Calculated properties

MnTiF6 (Fm-3m) was studied in GGA-PBEsol, where its ν$_{VRH}$ equals 0.336, its longitudinal wave velocity of the polycrystalline aggregate equals 6.488 km s⁻¹, its S-wave velocity of the polycrystalline material equals 3.225 km s⁻¹ and its elastic Debye temperature θ$_D$ equals 432.9 K. tetragonal YRh$_2$B$_2$C (I4/mmm) (at a pressure of 10 GPa) was studied in r²SCAN, where its lowest q = 0 optical phonon frequency ν$_{opt}$ (minus sign if imaginary) equals 114.5 cm⁻¹. tetragonal MnFePt$_4$Ga$_2$ (P4/mmm) was studied in r²SCAN, where its calculated E$_{gap}$ equals 0.00 eV. Within GGA-PBEsol, tetragonal Co$_3$N$_2$ (I4/mmm) is found to have an average DOS within approximately ±0.2 eV of the Fermi level of 0.822 states/eV per atom, a spin polarization near the Fermi level of -57.22 % and a largest local spin magnetic moment μ$_{spin}$ of 0.806 μ_B. Within DD-r²SCANH+SOC, delafossite LaCuO$_2$ (R$\bar{3}$m) is found to have a calculated E$_{gap}$ of 4.50 eV. rhombohedral gallium monosulfide (R$\bar{3}$m) ((10$\bar{1}$0) plane strained biaxially by +1%) was studied in vdW-DF, where its calculated minimum direct band gap equals 1.824 eV. In experiments on GaS (3-layer polytype, R-3m), the band gap is 2.55 eV (film, room-temperature photoluminescence). monoclinic C$_6$H$_6$BrN (P2$_1$/m) (at a pressure of 3 GPa) was studied in r²SCAN+D3(BJ) (remark: without LO-TO splitting), where its highest-frequency Γ mode without LO–TO splitting equals 3233 cm⁻¹. tetragonal bismuth orthoarsenate (I4$_1$/a) was studied in GGA-PBEsol, where its hole effective mass (harmonic mean over directions) equals 1.021 mₑ. Within MACE-MPA-0 (machine-learned potential), orthorhombic RhSn$_2$ (Pnma) is found to have a lowest q = 0 optical phonon frequency ν$_{opt}$ (minus sign if imaginary) of 44.85 cm⁻¹. Se (C2221) (-0.5% uniaxial strain along [100]) was studied in HSE06+D3(BJ), where its calculated minimum direct band gap equals 2.041 eV. In experiments on unstrained Se (P3221), the smallest direct gap is 1.95 eV (at an unstated temperature). monoclinic Ba$_2$CaNbSe$_6$ (C2/m) was studied in r²SCAN, where its avg. 1NN shell distance (Se site) equals 2.573 Å. tetragonal TiAu$_4$ (I4/m) ((001) plane strained biaxially by -1%) was studied in optPBE-vdW (remark: doubtful: the average over energy may be far from the value at the Fermi level itself, and can even change the other way), where its average DOS within approximately ±0.2 eV of the Fermi level equals 0.758 states/eV per atom. Within MACE-MPA-0 (machine-learned potential), trigonal Zn$_2$SnTe$_3$ (P$\bar{3}$m1) is found to have a bulk modulus of 45 GPa. cubic VCu$_3$ (Pm$\bar{3}$m) was studied in r²SCAN, where its E$_f$ equals 0.17 eV atom⁻¹. Within GGA-PBEsol, SnV2Te4 (C2/m) is found to have a mean distance between the tin site and the 8 closest atoms of 3.256 Å. Within r²SCAN, orthorhombic Pt$_2$Al (Pnma) ((010) plane strained biaxially by -1.2%) is found to have a calculated E$_{gap}$ of 0.00 eV. Within rev-vdW-DF2, trigonal Rh$_2$In$_2$Sn (P$\bar{3}$m1) is found to have an atomic volume of 19.3 Å^3/atom. Within SevenNet-l3i5 (machine-learned potential), hexagonal TlHgNO$_3$Cl$_2$ (P6$_3$/mmc) is found to have an atomic volume of 22.2 Å^3/atom. Within GGA-PBEsol, MoFePb2O6 (I4/m) is found to have a net spin moment of 0.40 Bohr magnetons per atom. Ti2S3 (R-3) was studied in r²SCAN+D3(BJ)-ATM, where its average DOS within approximately ±0.2 eV of the Fermi level equals 0.567 states/eV per atom. Within HSE06, BaGa6 (Cmcm) is found to have an atomic volume of 22.3 Å^3/atom. hexagonal Ti$_3$Nb$_3$Ge$_2$Si (P$\bar{6}$2m) was studied in SevenNet-0 (machine-learned potential) (remark: without LO-TO splitting), where its highest-frequency Γ mode without LO–TO splitting equals 392 cm⁻¹. Within LDA, cubic CsGa$_6$ (Pm$\bar{3}$m) is found to have an average DOS within approximately ±0.2 eV of the Fermi level of 0.406 states/eV per atom. monoclinic Cs$_2$HfF$_4$Cl$_2$ (C2/m) was studied in TM (remark: doubtful: it relaxed to a cell whose proportions differ from the given one's by over 8%), where its effective mass of electrons equals 1.86 mₑ. orthorhombic TaNi$_2$ (Cmmm) was studied in SevenNet-0 (machine-learned potential), where its atomic volume equals 13.0 Å^3/atom. Experiment gives TaNi2 (I4/mmm) a volume of 13.11 Å³/atom (diffraction). Within AM05, MgCd2ZnTe4 (P-42m) is found to have an isotropic shear modulus μ (Hill approximation) of 14.79 GPa, a Hill Young's modulus E$_H$ of 39.90 GPa, an elastic tensor component C$_{11}$ of 57.19 GPa, an elastic tensor component C$_{12}$ of 36.74 GPa and an elastic tensor component C$_{13}$ of 37.69 GPa. AgInP2SeS5 (P1) was studied in B1WC, where its calculated minimum direct band gap equals 2.513 eV. Within HSE12s, triclinic C$_9$H$_6$FNO$_3$Te (P$\bar{1}$) is found to have a calculated minimum direct band gap of 2.607 eV. trigonal Nb$_3$Ru$_2$Mo$_4$ (P$\bar{3}$m1) was studied in r²SCAN (remark: doubtful), where its average DOS within approximately ±0.2 eV of the Fermi level equals 0.933 states/eV per atom and its elastic tensor component C$_{11}$ equals 363.2 GPa. Within LDA, Pt2AgIn4 (R-3m) is found to have an average DOS within approximately ±0.2 eV of the Fermi level of 0.413 states/eV per atom. rhombohedral Zn$_2$SbFe$_3$O$_8$ (R$\bar{3}$m) was studied in GGA-PBEsol, where its lowest q = 0 optical phonon frequency ν$_{opt}$ (minus sign if imaginary) equals 114.5 cm⁻¹. KAgHgS2 (P1) was studied in HSE06, where its calculated E$_{gap}$ equals 1.55 eV.